{"compound": "Si", "space_group": "C2/m", "method": "GFN1-xTB (tight binding)", "volume [Å³/atom]": 22.9, "experiment": "Si (Fd-3m): volume = 20.02 Å³/atom (298 K, diffraction)"}
{"compound": "half-Heusler ScPdSb", "method": "DFT (r2SCAN)", "volume [Å³/atom]": 21.3}
{"compound": "PdPt3GeSi3", "space_group": "Pm", "method": "DFT-PBE", "volume [Å³/atom]": 15.7}
{"compound": "orthorhombic InS", "space_group": "Pnnm", "method": "DFT-PBEsol", "volume [Å³/atom]": 23.1, "experiment": "volume = 23.29 Å³/atom (diffraction)"}
{"compound": "In4GaAlAsP5", "space_group": "Cm", "method": "PET-OMAD-S (machine-learned potential)", "volume [Å³/atom]": 24.0}
{"compound": "InGaSb2", "space_group": "P3m1", "method": "PET-MAD-S 1.6+D3(BJ) (machine-learned potential)", "volume [Å³/atom]": 31.4}
{"compound": "MoSSe", "space_group": "Pm", "method": "DFT (LDA)", "volume [Å³/atom]": 18.3}
{"compound": "ZnCd3Te2Se2", "space_group": "Cmm2", "method": "DFT-PBEsol", "volume [Å³/atom]": 29.2}
{"compound": "hexagonal close-packed Y", "method": "MEAM (force field)", "volume [Å³/atom]": 33.2, "experiment": "volume = 33.79 Å³/atom (diffraction)"}
{"compound": "Si2CGe", "space_group": "R3m", "method": "DFT (r2SCAN)", "volume [Å³/atom]": 15.2}
{"compound": "HfSnO4", "space_group": "P21/m", "method": "DFT-PBE", "volume [Å³/atom]": 11.9}
{"compound": "Sb2Te3", "space_group": "R-3m", "method": "PBEsol+D3(BJ)", "volume [Å³/atom]": 29.8, "experiment": "volume = 31.97 Å³/atom (302 K, diffraction)"}
{"compound": "In8SbP3As4", "space_group": "R3m", "method": "DFT-PBEsol", "volume [Å³/atom]": 27.9}
{"compound": "Re", "space_group": "P63/mmc", "method": "SevenNet-0 (machine-learned potential)", "volume [Å³/atom]": 15.1}
{"compound": "CdMnZnTe3", "space_group": "Imm2", "method": "PET-OMat-S (machine-learned potential)", "volume [Å³/atom]": 32.5}
{"compound": "fcc Pd", "method": "r2SCAN+SOC", "volume [Å³/atom]": 14.9, "experiment": "volume = 14.75 Å³/atom (diffraction)"}
{"compound": "NaCl-type SnSe", "method": "WC", "volume [Å³/atom]": 27.1, "experiment": "volume = 27.27 Å³/atom (diffraction)"}
{"compound": "cubic AlN", "space_group": "F-43m", "method": "DFT-PBEsol", "volume [Å³/atom]": 10.5, "experiment": "AlN (P63mc): volume = 10.43 Å³/atom (diffraction)"}
{"compound": "orthorhombic MgSiN2", "space_group": "Pna21", "method": "DFT-PBEsol", "volume [Å³/atom]": 10.7}
{"compound": "zinc-blende ZnSe", "space_group": "F-43m", "method": "PET-OMAD-S (machine-learned potential)", "volume [Å³/atom]": 22.4, "experiment": "volume = 22.55 Å³/atom (diffraction)"}
{"compound": "Na4OBr2", "space_group": "I4/mmm", "method": "PET-OMAD-S (machine-learned potential)", "volume [Å³/atom]": 21.5, "experiment": "volume = 21.77 Å³/atom (diffraction)"}
{"compound": "Bi2Sb2SeS3Te2", "space_group": "Pm", "method": "PBE+D3(BJ)", "volume [Å³/atom]": 27.6}
{"compound": "Rb2LiAu3", "space_group": "P-3m1", "method": "PET-MAD-S 1.6 (machine-learned potential)", "volume [Å³/atom]": 32.1}
{"compound": "Hf", "space_group": "Cmcm", "method": "DFT-PBE", "volume [Å³/atom]": 22.4, "experiment": "Hf (P63/mmc): volume = 22.38 Å³/atom (diffraction)"}